Calculated properties

Q: What does PBEsol give for Co3V (P63/mmc)?
A: The formation energy is -0.2 eV per atom.

Task: estimate the vdW-DF-cx result for MgZn2-type Fe2Sc.
Answer: volume per atom 13 Å³/atom
Experiment gives Fe2Sc (Fd-3m) a volume of 14.53 Å³/atom (diffraction).